Simulation summary

| compound | symmetry | system | theory | remark | result | lab value |
|---|---|---|---|---|---|---|
| TlO4Cl | F-43m | +2.25% biaxial strain in the (110) plane | LDA | doubtful | hole effective mass mh* harmonically averaged over directions 2.259 m₀ | - |
| WVO4 | P2_1/c | no spin | PBE+U | - | mean density of states in a window of roughly ±0.4 eV centred on EF 0.356 states/eV per atom | - |
| YScAlN3 | P3m1 | - | r²SCAN | - | E_f -1.69 eV atom⁻¹ | - |
| CaCuF4 | I4/mcm | - | GGA-PBE | - | net magnetization 0.17 μB per atom | - |
| Mg4Se3S | Pm-3m | +2.4% shear strain between [001] and [110] | LDA (VWN) | - | computed electronic band gap 1.62 eV | - |
| cubic perovskite CsCdF3 | Pm-3m | - | GGA-PBEsol | - | electron effective mass 0.40 m₀ | - |
| LaYGa2O6 | I-42m | - | r²SCAN | doubtful | hole effective mass mh* harmonically averaged over directions 0.869 m₀ | - |
| Cd2SO4 | P2/c | - | revPBE | - | electron effective mass 0.36 m₀ | - |
| Hf2ZrSnS8 | I-42m | - | GGA-PBE | - | softest optical mode frequency at q = 0 (negative if unstable) 53.85 cm^-1 | - |
| Se | P3_121 | +1.5% biaxial strain in the (0001) plane | PBE+D3(BJ) | without LO-TO splitting | highest optical phonon frequency at Γ 206 cm^-1 | unstrained Se (P3221): highest zone-centre phonon 237 cm⁻¹ (Raman-active A1 mode) |
| zinc-blende MgSe | F-43m | - | SevenNet-0 (machine-learned potential) | - | GH 19.91 GPa; aggregate Young's modulus Y (VRH) 52.45 GPa; elastic constant C11 63.61 GPa; elastic constant C12 39.96 GPa; elastic constant C44 28.22 GPa; VRH Poisson's ratio 0.317 | - |
| InCu3O2 | R-3m | +2.4% biaxial strain in the (0001) plane | GGA-PBEsol | - | computed electronic band gap 0.00 eV | - |
| W6CoCu | Pm-3 | - | GGA-PBEsol | - | net magnetization 0.15 μB per atom | - |
| NiO | - | sheet | GGA-PBE | - | net magnetization 0.57 μB per atom | - |
| Ni2Cu3 | C2/m | -1% uniaxial strain along [100] | MACE-MPA-0 (machine-learned potential) | - | atomic volume 11.5 A^3/atom | - |
| ordered InP0.75As0.25 | P3m1 | - | SevenNet-l3i5 (machine-learned potential) | without LO-TO splitting | highest optical phonon frequency at Γ 329 cm^-1 | - |
| RuAl2B6 | R-3m | - | r²SCAN | - | E_f -0.01 eV atom⁻¹ | - |
| CaFeOS | Pmmm | - | GGA-PBE | - | E_f -1.32 eV atom⁻¹ | - |
| smithsonite (ZnCO3) | - | -2% biaxial strain in the (10-10) plane | GGA-PBE | - | strain energy Es 5.231 meV per atom | - |
| Mn3Pd2Ni2 | R3m | - | MACE-MPA-0 (machine-learned potential) | not the ground state; without LO-TO splitting | highest optical phonon frequency at Γ 247 cm^-1 | - |
| TaWTe8 | P422 | - | PBE+D3(BJ) | - | mean density of states in a window of roughly ±0.2 eV centred on EF 0.386 states/eV per atom | - |
| PbSi9 | I-4 | +1.8% shear strain between [110] and [001] | GGA-PBE | doubtful | electron effective mass 0.27 m₀ | - |
| hexagonal Ge2Sb2Te5 | P-3m1 | -1% uniaxial strain along [11-20] | rev-vdW-DF2 | - | mean transverse strain ε_trans 0.302 % | - |
| TaOS | Cmmm | - | GGA-PBE | - | atomic volume 15.6 A^3/atom | - |
| Sc3GaC | Pm-3m | - | SCAN | - | atomic volume 17.9 A^3/atom | - |
| In3AsSb2 | Cm | P1 order with 50% unlike pairs | LDA | doubtful: it includes the strain energy of another functional's geometry | total energy with respect to the Imm2-ordered phase 4.957 meV per atom | - |
| FeSi-type RuSi | P213 | - | HSE | - | computed electronic band gap 0.76 eV | band gap 0.31 eV (activated resistivity) |
| Sr2SnTiO6 | Fm-3m | - | LDA | doubtful: it includes the strain energy of another functional's geometry | E_f -3.05 eV atom⁻¹ | - |
| KRu2S6 | Fd-3m | - | PW91 | - | mean density of states in a window of roughly ±0.4 eV centred on EF 1.037 states/eV per atom | - |
| ZrCuSi2 | P4/nmm | -1% biaxial strain in the (001) plane | GGA-PBE | - | mean density of states in a window of roughly ±0.2 eV centred on EF 0.374 states/eV per atom | - |
| Rb2CuFeF6 | I4/mmm | - | PBE+U | - | net magnetization 0.00 μB per atom | - |
| ScFe4Ag2In2 | P6_3/mmc | - | GGA-PBE | - | largest atomic spin magnetic moment 2.380 μB | - |